compound, space group, system, method, remark, result, experiment
CuVZr, Imma, lattice fixed to that of ZrVIr, r2SCAN, "doubtful: the cells may be in different spin or electronic states, so their differences needn't come from the stated change", density of states within about 0.2 eV of the Fermi energy 0.837 states/eV per atom; polarization-averaged intraband plasma energy 3.520 eV; ⟨ρλ⟩ (orientational average) 13.14 10⁻¹⁶ Ω m², -
Ni4AlGe3, Im-3m, -, PBEsol, -, mean atomic volume 12 Å³ per atom, -
Cu2GeS3, Imm2, -, SG4, -, mean atomic volume 18 Å³ per atom, -
AlCo2La, R-3m, lattice fixed to that of LaPd2Al, rSCAN, -, magnetic moment per atom 0.8 μ_B/atom, -
TaTi2Ru3, P4/mmm, -, LDA, -, density of states within about 0.2 eV of the Fermi energy 0.643 states/eV per atom, -
BiFeO6PbSr, F-43m, -, SCAN, not the ground state, mean atomic volume 14 Å³ per atom, -
LaPtAsO, P4/nmm, -, LDA, -, mean atomic volume 18 Å³ per atom, -
CuSc4Zr, P4/mmm, -, r2SCAN, -, "density of states within about 0.2 eV of the Fermi energy 1.171 states/eV per atom; polarization-averaged intraband plasma energy 2.855 eV; ħω_p,ab 3.208 eV; free-carrier plasma energy in the c direction 1.970 eV; ⟨ρλ⟩ (orientational average) 15.71 10⁻¹⁶ Ω m²; (ρλ)_ab 13.64 10⁻¹⁶ Ω m²", -
ReRh2, Immm, -, HSE06, -, lowest zone-center optical phonon frequency (negative if imaginary) 132.8 cm⁻¹, -
CsSrF3 (cesium strontium trifluoride), R-3c, -, SevenNet-0 (machine-learned potential), -, E_f -3.4 eV per atom, -
In5N4As, I-4m2, -, LDA, doubtful: it includes the strain energy of another functional's geometry, E_f -0.2 eV per atom, -
Sc2SnTe4, Cmmm, -, r2SCAN, -, calculated band gap Eg 0.0 eV, -
LaNi4Sc, F-43m, -, PBEsol, -, density of states within about 0.2 eV of the Fermi energy 0.523 states/eV per atom; GH 47.99 GPa; Hill Young's modulus EH 128.4 GPa; C11 181.1 GPa; C12 107.8 GPa; C44 57.50 GPa, -
Ag2Mg3Rh, P4/mmm, -, PBEsol, -, "C33 95.82 GPa; C44 58.24 GPa; polarization-averaged intraband plasma energy 6.143 eV; ħω_p,ab 6.050 eV; free-carrier plasma energy in the c direction 6.325 eV; ⟨ρλ⟩ (orientational average) 12.48 10⁻¹⁶ Ω m²", -
AsBe2K2P, P-6m2, -, N12, -, C13 7.54 GPa; C33 72.68 GPa; C44 20.85 GPa; ν_VRH 0.191; isotropic aggregate VP 5.913 km s⁻¹; transverse sound velocity vt of the polycrystalline aggregate 3.653 km s⁻¹, -
Sr2CdC3N6, C2/m, -, PET-OMAD-S (machine-learned potential), -, incompressibility 67 GPa, -
Ba2InSr, P4/mmm, -, r²SCAN+SOC, -, E_f -0.3 eV per atom, -
AlGaLa2, Amm2, -, MACE-MPA-0 (machine-learned potential), doubtful: the cell is unstable against strain in DFT, incompressibility 37 GPa, -
AuGeO5Ta, C2/c, lattice fixed to that of AgGeTaO5, r2SCAN, without LO-TO splitting, highest optical phonon frequency at Γ 931 cm⁻¹, -
HfMo2O8 (hafnium molybdate), P-3m1, "biaxially strained by -3.6% in the (0001) plane, cell otherwise fixed", rVV10, doubtful: it relaxed to a cell whose proportions differ from the given one's by over 8%; without LO-TO splitting, highest optical phonon frequency at Γ 1030 cm⁻¹, -
Sn2Te3, R-3m, -, rVV10, without LO-TO splitting, highest optical phonon frequency at Γ 146 cm⁻¹, -
LaYRu2Co2B4, C222, -0.75% uniaxial strain along [100], r²SCAN+SOC, -, density of states within about 0.2 eV of the Fermi energy 0.262 states/eV per atom; strain energy per atom 0.765 meV atom⁻¹; σ_uniaxial (tensile > 0) -2.311 GPa, -
GaNiY2, P4/mmm, -, PBEsol, -, "C33 109.3 GPa; C44 39.36 GPa; polarization-averaged intraband plasma energy 3.643 eV; ħω_p,ab 3.933 eV; free-carrier plasma energy in the c direction 2.978 eV; ⟨ρλ⟩ (orientational average) 16.00 10⁻¹⁶ Ω m²", -
Al3C2GaO2, Fmm2, -, PBEsol, -, lowest zone-center optical phonon frequency (negative if imaginary) 169.2 cm⁻¹, -
cubic tetranickel nitride, -, "biaxial ε∥ = -1.2%, (001) plane", CHGNet 0.3.0 (machine-learned potential), -, strain energy per atom 2.483 meV atom⁻¹; average in-plane stress (σxx + σyy)/2 (tensile > 0) -3.775 GPa, -
GaNY3, Pm-3m, -, PBEsol, -, density of states within about 0.2 eV of the Fermi energy 0.361 states/eV per atom; GH 71.08 GPa; Hill Young's modulus EH 171.2 GPa; C11 208.3 GPa; C12 40.50 GPa; C44 63.63 GPa, -
BaRb2Sn2Te4, C2/m, lattice fixed to that of Cs2BaSn2Te4, PBEsol, -, calculated minimum vertical band gap 0.710 eV, -
rock-salt TiN, Fm-3m, -, MS-B86bl, -, mean atomic volume 10 Å³ per atom, volume 9.51 Å³/atom (diffraction)
YAlO3 (yttrium monoaluminate), P3m1, "biaxially strained by -3% in the (0001) plane, cell otherwise fixed", HSE06, -, calculated band gap Eg 4.9 eV, -
Cu2Ir, Cmcm, -, r²SCAN+SOC, -, E_f 0.1 eV per atom, -
AlMoZn2, P4/mmm, -, PBEsol, -, density of states within about 0.2 eV of the Fermi energy 0.653 states/eV per atom; average vF 3.355 10⁵ m/s, -
CsBrCl2 (cesium bromodichloride), R-3m, -, PBEsol, -, me* 0.89 m0, -